Q: What does DFT-LDA give for rhombohedral GeTe (applied [0001]–[1-100] shear of +0.75%)?
A: The theoretical smallest direct gap is 0.728 eV.

Q: What does HSE06 hybrid DFT give for AuCuCl6 (space group R-3) (remark: doubtful)?
A: The theoretical smallest direct gap is 0.711 eV.

Task: estimate the rMS-RPBEl result for wurtzite ZnSe (space group P63mc) (+0.5% uniaxial strain along [11-20]).
Answer: theoretical smallest direct gap 1.572 eV
In experiments on unstrained ZnSe (wurtzite, P63mc), the band gap is 2.8 eV (0 K, direct).

Task: estimate the DSH result for Bi2Te2O7 (space group C2/m).
Answer: theoretical smallest direct gap 4.995 eV

Q: What does HISS give for cubic BAs (space group F-43m) (uniaxial strain ∥ [001]: +1.5%)?
A: The theoretical smallest direct gap is 4.467 eV, the elastic strain energy is 2.724 meV per atom and the uniaxial tensile stress (negative in compression) is 4.355 GPa.
When unstrained BAs (F-43m) is measured, the smallest direct gap is 4.12 eV (298 K, ellipsometry).

Task: estimate the CAM-B3LYP result for tetragonal Cd4 S5 Zn1 (space group I-4m2).
Answer: theoretical smallest direct gap 4.823 eV

Q: What does HSE06 hybrid DFT give for TiSi3O8 (space group P2/m)?
A: The theoretical smallest direct gap is 2.788 eV.

Q: What does DD-r²SCANH give for SnGe3O4 (space group P1) (+2.25% biaxial strain in the (001) plane, other dimensions held)?
A: The theoretical smallest direct gap is 2.982 eV.

Task: estimate the HSE06 hybrid DFT result for orthorhombic Cd3 S1 Se4 Zn2 (space group Imm2) (+0.75% equibiaxial strain in (001)).
Answer: theoretical smallest direct gap 1.824 eV, elastic strain energy 0.524 meV per atom and mean biaxial stress (tension positive) 0.432 GPa

Q: What does DFT (PBEsol) give for trigonal S1 Sc2 Se3 Tl2 (space group P3m1)?
A: The theoretical smallest direct gap is 1.143 eV.

Task: estimate the HSE06 hybrid DFT result for In3GaSb4 (space group Amm2).
Answer: theoretical smallest direct gap 0.165 eV

Q: What does r2SCAN meta-GGA give for orthorhombic Ge3 O8 Sn1 (space group Cmmm)?
A: The theoretical smallest direct gap is 2.085 eV.

Task: estimate the HSE06 hybrid DFT result for InGaN2 (space group P-4m2) (+2% biaxial strain in the (100) plane, other dimensions held).
Answer: theoretical smallest direct gap 1.107 eV
When In0.5Ga0.5N (alloy, wurtzite, P63mc) is measured, the band gap is 1.75 eV (film, 295 K, optical absorption).

Task: estimate the r²SCAN50 result for tetragonal B1 P1 Si2 (space group I-42d) (+2.4% axial strain along [100] at fixed cross-section).
Answer: theoretical smallest direct gap 2.866 eV

Q: What does r²SCAN+D3(BJ) give for α-As2Te3 (space group C2/m)?
A: The theoretical smallest direct gap is 0.656 eV.
In the lab, it shows a band gap of 1.0 eV (monoclinic, 0 K).

Q: What does r2SCAN meta-GGA give for antifluorite Mg2Ge?
A: The theoretical smallest direct gap is 1.688 eV.
Experiment gives it a smallest direct gap of 1.64 eV.